Relaxed structures from a DFT study of interstitial Ti in GeO2 (P42/mnm)

They can include metastable forms and reference structures, such as a clean host or a free molecule. Learned potentials proposed many of the starting structures, and made any amorphous part.

A periodic cell (Ge32O64Ti, charge +4), relaxed in r2SCAN with forces of up to 0.29 eV/Å left:
97
Lattice="0 8.8233 -5.7402 8.8233 0 -5.7402 -8.8233 0 -5.7402" pbc="T T T"
O 1.009 8.099 -15.883
O -1.286 7.438 -14.374
O 1.276 5.823 -14.328
Ge -2.197 6.485 -12.996
O -3.47 7.96 -12.956
O 0.847 3.645 -12.924
O -0.872 5.263 -12.912
Ge 2.21 6.652 -12.908
O 0.871 8.032 -12.922
O 5.284 8.017 -12.927
O 1.262 1.458 -11.482
O -1.326 3.049 -11.482
O 3.04 3.091 -11.481
Ge -0.014 4.439 -11.48
Ge 4.381 4.478 -11.481
O -3.068 5.78 -11.481
O 1.298 5.832 -11.48
O 5.708 5.819 -11.481
O -5.655 7.243 -11.479
O -1.407 7.527 -11.481
O 3.068 7.5 -11.482
Ge -2.824 8.693 -11.479
Ge -2.24 2.229 -10.05
O 5.263 3.623 -10.057
Ge 6.588 6.638 -10.055
Ge 2.212 6.653 -10.054
O -0.912 0.844 -10.022
Ge 2.154 2.394 -9.98
O -3.526 3.598 -10.035
O 0.843 3.639 -10.039
O -5.287 5.229 -10.041
O -0.872 5.264 -10.049
O 3.503 5.278 -10.038
Ge -6.635 6.489 -10.007
Ge -2.199 6.483 -9.966
O -3.47 7.958 -10.004
O 0.872 8.033 -10.038
O 5.282 8.015 -10.035
Ge -4.429 0.031 -8.616
Ge -0.008 0.032 -8.607
Ge 4.393 0.03 -8.606
O -3.11 1.409 -8.573
O 1.272 1.438 -8.594
O 5.714 1.409 -8.65
O -5.739 3.092 -8.634
O -1.317 3.073 -8.637
O 3.079 3.096 -8.588
O 7.507 3.071 -8.584
Ge -4.422 4.429 -8.602
Ge -0.017 4.444 -8.585
Ge 4.402 4.429 -8.619
Ge 8.805 4.445 -8.637
O -3.107 5.774 -8.573
O 1.281 5.82 -8.634
O 5.717 5.774 -8.647
O -1.286 7.437 -8.588
O -5.743 7.464 -8.644
O 3.08 7.465 -8.576
O -5.386 0.896 -7.21
O 3.515 0.867 -7.184
Ge 2.213 2.247 -7.17
Ge 6.582 2.228 -7.171
Ge -6.671 2.395 -7.243
Ge -2.198 2.362 -7.212
O -3.56 3.622 -7.163
O 0.881 3.615 -7.175
O 5.295 3.596 -7.186
O 3.539 5.23 -7.18
O -5.324 5.274 -7.184
O -0.908 5.265 -7.171
Ge 2.189 6.487 -7.213
Ge -2.236 6.638 -7.165
O -0.99 0.816 -7.115
O 1.009 8.099 -7.078
Ge 4.398 0.027 -5.741
Ge 8.65 0.01 -5.739
Ti -6.153 0.119 -5.744
Ge 0.125 0.09 -5.741
O 1.324 1.441 -5.74
O 5.734 1.375 -5.74
O -3.153 1.557 -5.74
O -1.313 3.085 -5.741
O 3.091 3.063 -5.74
Ge -0.016 4.436 -5.741
Ge 4.419 4.397 -5.74
O 1.284 5.788 -5.74
O -1.34 7.448 -5.74
O -0.992 0.814 -4.368
O -5.387 0.894 -4.274
O 3.513 0.864 -4.298
Ge 2.212 2.247 -4.31
Ge -2.198 2.363 -4.27
O 0.881 3.616 -4.306
O -0.91 5.264 -4.311
Ge -0.01 0.032 -2.875
O 1.268 1.44 -2.886
O -0.914 0.841 -1.458

A periodic cell (Ge32O64Ti, charge +2), relaxed in r2SCAN with forces of up to 0.35 eV/Å left:
97
Lattice="0 8.8233 -5.7402 8.8233 0 -5.7402 -8.8233 0 -5.7402" pbc="T T T"
O 1.028 8.068 -15.879
O -1.226 7.421 -14.396
O 1.288 5.776 -14.321
O -3.391 7.982 -13.061
O 0.856 3.623 -12.921
O -0.875 5.246 -12.909
Ge -2.134 6.585 -12.945
Ge 2.227 6.627 -12.908
O 0.903 7.997 -12.919
O 5.296 7.981 -12.912
O 1.295 1.475 -11.481
O -1.307 3.03 -11.481
O 3.072 3.08 -11.481
Ge -4.381 4.403 -11.481
Ge -0.007 4.432 -11.481
Ge 4.426 4.429 -11.481
O -3.084 5.824 -11.481
O 1.335 5.788 -11.481
O 5.744 5.781 -11.48
O -5.689 7.097 -11.48
O -1.346 7.493 -11.481
O 3.099 7.459 -11.481
Ge -3.867 8.698 -11.481
Ge 4.418 8.819 -11.481
Ge 8.679 8.822 -11.481
Ge -2.218 2.209 -10.051
O -3.504 3.576 -10.054
O 5.297 3.562 -10.054
O -0.875 5.246 -10.052
Ge 2.227 6.627 -10.054
O -0.881 0.83 -10.03
Ge 2.181 2.377 -9.974
O 0.856 3.623 -10.04
O -5.271 5.192 -10.027
O 3.548 5.255 -10.037
Ge -6.642 6.427 -10.011
Ge -2.134 6.585 -10.017
Ge 6.612 6.609 -10.042
O 0.903 7.996 -10.043
O 5.296 7.981 -10.05
O -3.391 7.983 -9.901
O -5.734 3.096 -8.654
Ge 0.04 0.019 -8.605
Ge 4.394 0.008 -8.575
O -3.102 1.386 -8.607
O 1.282 1.435 -8.595
O 5.722 1.385 -8.615
O -1.322 3.047 -8.631
O 3.088 3.097 -8.568
Ge -4.367 4.405 -8.603
Ge -0.031 4.411 -8.594
Ge 4.457 4.406 -8.619
Ge 8.792 4.411 -8.627
O -3.051 5.762 -8.609
O 1.289 5.776 -8.64
O 5.772 5.762 -8.612
O -5.738 7.425 -8.644
O -1.227 7.421 -8.565
O 3.085 7.426 -8.577
O -5.431 0.908 -7.309
O -0.877 0.834 -7.183
O 3.524 0.838 -7.161
Ge -2.164 2.233 -7.201
Ge 2.204 2.217 -7.158
Ge 6.605 2.208 -7.17
Ge -6.643 2.377 -7.247
O -3.526 3.562 -7.167
O 0.875 3.583 -7.181
O 5.319 3.576 -7.168
O -0.9 5.235 -7.173
O 3.554 5.192 -7.194
O -5.275 5.255 -7.184
Ge 2.182 6.427 -7.209
Ge -2.211 6.609 -7.179
O 1.028 8.069 -7.082
Ge 0.017 0.018 -5.741
Ti -6.149 0.058 -5.741
O 5.758 1.347 -5.74
O -2.992 1.424 -5.741
O 1.321 1.38 -5.741
O -1.309 3.045 -5.741
O 3.091 3.049 -5.741
Ge -0.033 4.379 -5.74
O 1.254 5.724 -5.74
O -1.322 7.43 -5.741
O -0.877 0.834 -4.298
O 3.523 0.838 -4.32
Ge -2.164 2.233 -4.28
Ge 2.204 2.217 -4.323
O 0.875 3.583 -4.3
O -0.9 5.235 -4.308
O -5.429 0.909 -4.173
Ge 0.04 0.019 -2.876
Ge 4.394 0.008 -2.906
O 1.282 1.436 -2.887
O -1.322 3.046 -2.85
O -0.881 0.83 -1.451

A periodic cell (Ge32O64Ti), relaxed in r2SCAN with forces of up to 0.52 eV/Å left:
97
Lattice="0 8.8233 -5.7402 8.8233 0 -5.7402 -8.8233 0 -5.7402" pbc="T T T"
O 1.07 7.952 -15.577
O -1.31 7.425 -14.351
O 1.339 5.768 -14.328
Ge 0.016 8.802 -14.283
O 0.932 3.776 -12.984
O -0.908 5.253 -12.914
Ge -2.186 6.599 -12.908
Ge 2.222 6.608 -12.893
O -3.499 7.974 -12.928
O 0.88 7.952 -12.863
O 5.33 7.98 -12.89
O -1.33 3.02 -11.49
Ge -4.394 4.414 -11.487
Ge -0.005 4.415 -11.504
O -3.079 5.774 -11.478
O 1.341 5.777 -11.461
O 5.724 5.761 -11.474
O -5.705 7.411 -11.467
O -1.309 7.443 -11.48
O 3.109 7.446 -11.467
O 7.428 7.4 -11.451
Ge 0.004 8.818 -11.456
Ge 4.413 8.814 -11.464
Ge -4.192 8.779 -11.448
O -3.517 3.59 -10.053
O -0.881 5.231 -10.054
Ge -2.255 2.236 -10.011
Ge 2.101 2.273 -10.008
O 0.823 3.608 -10.045
O 5.305 3.572 -10.039
O -5.246 5.233 -10.042
O 3.542 5.25 -10.034
Ge -6.567 6.514 -9.975
Ge -2.133 6.591 -10.034
Ge 2.221 6.615 -10.043
Ge 6.564 6.588 -10.015
O -3.408 7.928 -10.008
O 0.898 7.974 -10.047
O 5.29 7.991 -10.016
O -1.019 0.842 -9.89
O -5.673 3.069 -8.683
Ge -4.45 0.009 -8.587
O -3.163 1.406 -8.559
O 5.684 1.405 -8.634
O 3.072 3.03 -8.598
O -1.344 3.066 -8.592
Ge -4.356 4.428 -8.592
Ge -0.012 4.417 -8.594
Ge 4.398 4.387 -8.623
Ge 8.797 4.453 -8.634
O 1.339 5.744 -8.627
O -3.049 5.756 -8.607
O 5.728 5.758 -8.587
O -5.636 7.375 -8.559
O -1.252 7.404 -8.585
O 3.128 7.419 -8.611
Ge -4.369 8.773 -8.588
O 1.225 1.383 -8.442
Ge -6.586 2.428 -7.267
O 3.553 0.822 -7.169
Ge -2.185 2.211 -7.165
Ge 2.206 2.188 -7.154
Ge 6.572 2.229 -7.194
O -3.504 3.575 -7.167
O 0.889 3.597 -7.165
O 5.276 3.569 -7.176
O -5.271 5.247 -7.182
O 3.539 5.234 -7.174
O -0.869 5.257 -7.156
Ge 2.206 6.548 -7.202
Ge -2.208 6.59 -7.179
O 1.008 7.986 -7.238
O -5.354 0.783 -7.076
O -0.928 0.797 -7.134
O -7.829 1.683 -6.289
O -5.716 3.109 -5.773
Ge 8.383 0.119 -5.74
O -3.047 1.386 -5.727
O 1.322 1.363 -5.731
O 5.749 1.357 -5.725
O -1.311 3.049 -5.728
O 3.095 3.048 -5.744
Ge -4.405 4.407 -5.736
Ge 0.012 4.413 -5.737
O 1.343 5.778 -5.719
Ti -6.943 0.207 -5.541
O -5.187 0.659 -4.334
O -0.878 0.825 -4.289
O 3.538 0.84 -4.303
Ge -2.18 2.215 -4.287
Ge 2.2 2.203 -4.342
O 0.888 3.599 -4.308
O -0.891 5.263 -4.315
Ge 0.066 0.007 -2.868
O 1.352 1.408 -2.946
O -1.319 3.058 -2.859
O -1.093 0.755 -1.566

A periodic cell (Ge32O64Ti, charge +1, atomic moments summing to 0.9 μB), relaxed in r2SCAN with forces of up to 0.38 eV/Å left:
97
Lattice="0 8.8233 -5.7402 8.8233 0 -5.7402 -8.8233 0 -5.7402" pbc="T T T"
O 1.007 8.059 -15.868
O -1.229 7.42 -14.396
O 1.293 5.772 -14.325
O -3.37 7.979 -13.062
O 0.862 3.628 -12.927
O -0.87 5.245 -12.911
Ge -2.132 6.582 -12.946
Ge 2.232 6.629 -12.913
O 0.904 7.994 -12.919
O 5.294 7.984 -12.914
O 1.253 1.509 -11.483
O -1.305 3.038 -11.48
O 3.072 3.079 -11.48
Ge -4.383 4.406 -11.481
Ge 0.001 4.431 -11.48
O -3.078 5.816 -11.48
O 1.34 5.788 -11.48
O 5.742 5.778 -11.481
O -5.715 7.094 -11.478
O -1.328 7.479 -11.481
O 3.1 7.459 -11.48
Ge -3.867 8.698 -11.48
Ge -2.215 2.21 -10.052
O -3.504 3.573 -10.053
O 5.298 3.557 -10.054
O -0.887 0.832 -10.03
Ge 2.178 2.353 -9.978
O 0.864 3.625 -10.034
O -5.269 5.19 -10.024
O -0.868 5.245 -10.049
O 3.549 5.255 -10.039
Ge -6.642 6.436 -10.021
Ge -2.131 6.582 -10.016
Ge 2.232 6.629 -10.047
Ge 6.61 6.611 -10.042
O 0.904 7.993 -10.042
O 5.293 7.984 -10.045
O -3.369 7.978 -9.9
O -5.748 3.107 -8.654
Ge 0.041 0.014 -8.611
Ge 4.391 0.017 -8.585
O -3.091 1.387 -8.608
O 1.27 1.436 -8.587
O 5.734 1.387 -8.612
O -1.317 3.053 -8.632
O 3.075 3.105 -8.569
Ge -4.371 4.401 -8.602
Ge -0.023 4.412 -8.588
Ge 4.452 4.401 -8.619
O -3.052 5.757 -8.608
O 1.294 5.772 -8.634
O 5.771 5.757 -8.614
O -5.731 7.421 -8.643
O -1.228 7.42 -8.566
O 3.093 7.422 -8.576
O -5.434 0.925 -7.334
O -0.873 0.832 -7.185
O 3.526 0.844 -7.155
Ge -2.158 2.233 -7.203
Ge 2.204 2.214 -7.16
Ge 6.608 2.21 -7.169
Ge -6.647 2.359 -7.245
O -3.525 3.557 -7.167
O 0.872 3.574 -7.177
O 5.318 3.573 -7.168
O -0.904 5.237 -7.172
O 3.554 5.191 -7.197
O -5.274 5.254 -7.182
Ge 2.182 6.438 -7.198
Ge -2.212 6.611 -7.179
O 1.009 8.06 -7.094
Ge 0.019 0.013 -5.741
Ge 4.416 0 -5.74
Ge 8.69 0.002 -5.741
Ti -6.167 0.083 -5.746
O -2.964 1.419 -5.74
O 1.321 1.376 -5.741
O 5.758 1.35 -5.74
O -1.308 3.05 -5.741
O 3.089 3.053 -5.741
Ge -4.401 4.422 -5.74
Ge -0.033 4.381 -5.741
O 1.245 5.708 -5.741
O -1.328 7.437 -5.741
O -0.873 0.832 -4.297
O 3.526 0.844 -4.324
Ge -2.158 2.233 -4.277
Ge 2.204 2.215 -4.322
O 0.872 3.575 -4.305
O -0.905 5.238 -4.31
O -5.432 0.92 -4.148
Ge 0.041 0.015 -2.871
Ge 4.39 0.017 -2.895
O 1.269 1.438 -2.896
Ge -0.025 4.414 -2.893
O -1.317 3.054 -2.849
O -0.887 0.831 -1.451

A periodic cell (Ge32O64Ti, charge +3, atomic moments summing to 0.9 μB), relaxed in r2SCAN with forces of up to 0.15 eV/Å left:
97
Lattice="0 8.8233 -5.7402 8.8233 0 -5.7402 -8.8233 0 -5.7402" pbc="T T T"
O 1.023 8.069 -15.893
O -1.248 7.432 -14.386
O 1.29 5.782 -14.325
O -3.449 7.962 -13.033
O 0.86 3.628 -12.924
O -0.869 5.248 -12.908
Ge -2.131 6.573 -12.94
Ge 2.22 6.626 -12.904
O 0.893 7.997 -12.917
O 5.296 7.976 -12.914
O 1.262 1.493 -11.481
O -1.306 3.026 -11.481
Ge -4.377 4.394 -11.48
Ge -0.009 4.428 -11.481
Ge 4.43 4.438 -11.481
O -3.082 5.817 -11.481
O 1.332 5.787 -11.481
O 5.743 5.782 -11.48
O -5.629 7.163 -11.48
O -1.381 7.521 -11.481
O 3.097 7.458 -11.481
Ge -3.84 8.703 -11.481
Ge 4.418 8.814 -11.481
Ge 8.631 8.819 -11.481
O -3.503 3.576 -10.05
O 5.3 3.566 -10.057
O -0.869 5.248 -10.053
Ge 2.22 6.626 -10.057
O -0.888 0.829 -10.021
Ge -2.223 2.211 -10.05
Ge 2.184 2.394 -9.976
O 0.861 3.628 -10.037
O -5.266 5.195 -10.03
O 3.543 5.25 -10.036
Ge -6.622 6.431 -10.002
Ge -2.131 6.573 -10.021
Ge 6.61 6.603 -10.039
O 0.893 7.997 -10.044
O 5.296 7.976 -10.047
O -3.448 7.962 -9.929
Ge 0.034 0.022 -8.6
Ge 4.396 0.003 -8.565
O -3.105 1.379 -8.598
O 1.32 1.413 -8.615
O 5.719 1.379 -8.623
O -1.32 3.049 -8.634
O -5.711 3.073 -8.646
O 3.112 3.073 -8.575
Ge -4.363 4.407 -8.601
Ge -0.028 4.415 -8.592
Ge 4.46 4.407 -8.621
Ge 8.795 4.415 -8.629
O -3.053 5.766 -8.613
O 1.29 5.782 -8.636
O 5.77 5.766 -8.608
O -5.744 7.435 -8.64
O -1.248 7.432 -8.575
O 3.079 7.435 -8.581
O -0.876 0.847 -7.182
O 3.525 0.837 -7.164
O -5.378 0.865 -7.224
Ge -2.163 2.244 -7.205
Ge 2.209 2.214 -7.16
Ge 6.6 2.211 -7.171
Ge -6.639 2.394 -7.245
O -3.523 3.566 -7.164
O 0.883 3.581 -7.182
O 5.32 3.576 -7.171
O -5.281 5.25 -7.186
O -0.888 5.241 -7.168
O 3.558 5.195 -7.192
Ge 2.202 6.431 -7.218
Ge -2.213 6.602 -7.182
O 1.024 8.07 -7.067
Ge 0.017 0.025 -5.741
Ti -6.271 0.062 -5.741
O 5.759 1.343 -5.74
O -3.029 1.43 -5.741
O 1.326 1.381 -5.741
O -1.312 3.043 -5.741
O 3.096 3.045 -5.741
O -5.746 3.07 -5.74
Ge -0.018 4.383 -5.741
O 1.297 5.74 -5.74
O -1.332 7.421 -5.741
O -0.877 0.846 -4.299
O 3.525 0.836 -4.317
O -5.377 0.864 -4.257
Ge -2.163 2.244 -4.277
Ge 2.209 2.215 -4.321
O 0.883 3.581 -4.299
O -0.888 5.24 -4.314
Ge 0.034 0.022 -2.882
Ge 4.396 0.004 -2.916
O 1.32 1.413 -2.867
O -1.321 3.049 -2.847
O -0.888 0.829 -1.46

A periodic cell (Ge78O156Ti, charge +4), relaxed in r2SCAN:
235
Lattice="0 13.235 2.8701 -13.235 0 2.8701 8.8233 4.4117 11.4803" pbc="T T T"
O -0.873 0.857 1.444
Ge -2.208 2.266 1.422
O -0.894 5.287 1.444
O -5.371 0.796 1.498
O -3.047 1.408 2.865
O 1.328 1.419 2.856
O -7.529 1.53 2.869
O -5.724 3.102 2.87
O -1.339 3.077 2.866
Ge -0.027 4.446 2.893
Ge -4.382 4.451 2.872
O -3.064 5.773 2.871
O 1.33 5.76 2.874
O -5.743 7.476 2.866
O -1.355 7.456 2.871
Ge -0.037 8.773 2.869
O -3.073 10.161 2.875
O -1.356 11.83 2.877
Ge -6.6 10.817 4.222
O 1.012 12.475 4.201
O -9.772 0.885 4.324
Ge -2.182 2.238 4.322
Ge 2.201 2.222 4.327
Ge -6.589 2.357 4.344
O -12.421 3.622 4.297
O -7.968 3.605 4.304
O -3.542 3.565 4.307
O 0.853 3.564 4.308
O -9.697 5.278 4.311
O -5.262 5.264 4.316
O -0.87 5.266 4.328
Ge -11.056 6.613 4.302
Ge -6.588 6.611 4.307
Ge -2.197 6.602 4.315
Ge 2.194 6.596 4.317
O -7.943 7.942 4.294
O -3.526 7.95 4.295
O 0.86 7.954 4.311
O -9.675 9.594 4.297
O -5.224 9.636 4.321
O -0.863 9.653 4.312
Ge -2.206 10.974 4.319
O -3.554 12.369 4.311
Ge -11.067 2.416 4.372
O -7.497 1.377 5.688
O 3.073 3.065 5.745
O -7.458 5.769 5.745
O -10.179 7.444 5.742
O -5.737 7.464 5.747
O -1.347 7.458 5.749
Ge -8.815 8.729 5.741
Ge -4.356 8.75 5.746
O -11.933 10.121 5.741
O -7.466 10.119 5.74
O -10.081 11.62 5.74
O -5.825 11.891 5.738
O -1.31 11.882 5.708
Ge -7.226 13.061 5.742
Ti -10.555 13.342 5.741
Ge -4.256 13.299 5.736
Ge 0.028 13.266 5.74
O -10.156 3.118 5.777
O -5.726 3.072 5.771
O -1.343 3.059 5.756
Ge -4.376 4.429 5.755
Ge 0.009 4.403 5.759
Ge -8.806 4.464 5.762
O 1.341 5.747 5.753
O -3.056 5.762 5.751
O 3.054 7.447 5.751
Ge -0.016 8.778 5.751
O -3.067 10.167 5.753
O 1.31 10.164 5.763
O 0.886 12.401 7.145
O -5.376 14.032 7.104
Ge -6.63 2.202 7.185
O 0.864 3.545 7.188
O -7.953 3.562 7.175
O -3.538 3.553 7.186
O 5.29 3.555 7.189
O -9.672 5.282 7.194
O -5.253 5.264 7.187
O -0.854 5.253 7.192
O 3.555 5.258 7.189
Ge -6.588 6.598 7.192
Ge -2.181 6.593 7.191
Ge 2.202 6.595 7.19
O -7.94 7.939 7.188
O -3.521 7.944 7.192
O 0.862 7.951 7.184
O -9.673 9.593 7.183
O -5.228 9.634 7.163
O -0.857 9.666 7.173
O 3.537 9.661 7.165
Ge -11.036 10.84 7.209
Ge -2.171 11.015 7.172
Ge 2.222 11.033 7.176
O -7.9 12.322 7.201
O -3.553 12.377 7.157
O -0.863 14.097 7.161
Ge -6.6 10.818 7.256
O -1.339 3.048 8.616
O -5.741 3.053 8.614
O 3.069 3.058 8.611
Ge -8.811 4.41 8.625
Ge -4.401 4.402 8.623
Ge 0.001 4.391 8.624
Ge 4.412 4.403 8.619
O -7.461 5.75 8.622
O 1.336 5.742 8.628
O -3.058 5.75 8.621
O 5.755 5.75 8.626
O -5.744 7.471 8.623
O -1.331 7.466 8.618
O 3.061 7.456 8.621
Ge -8.833 8.746 8.636
Ge -4.375 8.796 8.627
Ge 0.014 8.823 8.61
Ge 4.393 8.821 8.61
O -3.067 10.18 8.598
O 1.347 10.185 8.598
O -10.15 11.848 8.556
O -5.749 11.829 8.592
O -1.345 11.896 8.59
O 3.074 11.897 8.592
Ge -8.832 13.244 8.601
Ge -4.431 13.217 8.602
Ge -0.001 13.241 8.6
Ge 4.408 13.25 8.597
O -3.1 14.589 8.58
O 1.341 14.587 8.606
O -7.504 10.116 8.654
Ge -2.201 6.616 10.033
Ge 2.188 6.606 10.043
Ge 6.577 6.635 10.043
O 5.264 7.98 10.047
O -5.283 9.679 10.025
O -0.854 9.701 10.026
O 3.545 9.692 10.035
Ge -2.211 11.038 10.033
Ge 2.206 11.046 10.031
O -7.963 12.393 10.016
O -3.561 12.385 10.03
O 0.856 12.383 10.029
O 5.263 12.391 10.03
O -9.696 14.095 10.018
O -5.301 14.077 10.018
O -0.875 14.088 10.032
O 3.546 14.098 10.033
Ge -2.218 15.427 10.044
Ge 2.205 15.439 10.044
O 0.865 3.547 10.076
O -3.518 3.568 10.077
O 3.53 5.244 10.072
O -5.261 5.258 10.059
O -0.869 5.25 10.071
Ge -6.609 6.605 10.056
O -7.97 7.937 10.069
O -3.543 7.97 10.062
O 0.868 7.973 10.054
Ge -6.625 11.035 10.06
O -1.325 7.519 11.447
Ge -4.388 4.432 11.486
Ge -0.007 4.406 11.49
Ge 4.388 4.383 11.483
O -3.081 5.819 11.5
O 1.327 5.779 11.535
O 5.739 5.759 11.506
O -5.757 7.467 11.49
O 3.093 7.482 11.452
O 7.482 7.477 11.466
Ge -4.451 8.855 11.461
Ge 0.012 8.881 11.46
Ge 4.419 8.865 11.468
O -7.497 10.18 11.471
O -3.081 10.177 11.464
O 1.359 10.185 11.47
O 5.75 10.187 11.472
O -5.769 11.896 11.471
O -1.36 11.89 11.467
O 3.069 11.894 11.467
Ge -4.42 13.24 11.469
Ge -0.011 13.232 11.464
Ge 4.401 13.242 11.462
O -7.485 14.592 11.476
O -3.081 14.59 11.48
O 1.338 14.579 11.474
O 5.756 14.587 11.466
Ge -2.245 6.825 12.849
O -5.286 5.26 12.916
O -0.946 5.288 12.899
Ge 2.231 6.767 12.879
O -3.594 8.036 12.918
O 0.854 8.017 12.915
O 5.268 7.988 12.907
O -5.31 9.704 12.897
O -0.877 9.692 12.904
O 3.55 9.686 12.912
Ge -2.233 11.038 12.896
Ge 2.22 11.043 12.903
Ge 6.6 11.04 12.907
Ge -6.648 11.051 12.901
O -3.569 12.378 12.905
O 0.85 12.353 12.89
O 5.278 12.381 12.895
O -5.284 14.089 12.906
O -0.873 14.072 12.915
O 3.558 14.083 12.912
O 7.95 14.074 12.915
Ge -2.192 15.437 12.908
Ge 2.21 15.427 12.889
Ge 6.597 15.408 12.901
Ge -6.602 15.451 12.918
O 5.278 16.784 12.929
O -1.355 7.512 14.35
Ge -4.472 8.897 14.343
Ge 0.003 8.896 14.347
O -3.088 10.18 14.342
O 1.361 10.19 14.346
O -5.773 11.881 14.341
O -1.362 11.861 14.342
Ge -4.451 13.209 14.336
Ge -0.014 13.162 14.321
Ge 4.435 13.206 14.328
O 1.329 14.516 14.303
O -3.105 14.573 14.325
O -3.113 5.854 14.352
O 3.078 16.23 14.361
O -5.706 16.285 14.386
O -1.326 16.251 14.403
Ge 8.645 17.616 14.354
Ge -2.218 15.252 15.75
O -3.561 12.375 15.775
O 0.928 16.729 15.759
O -3.395 16.884 15.897
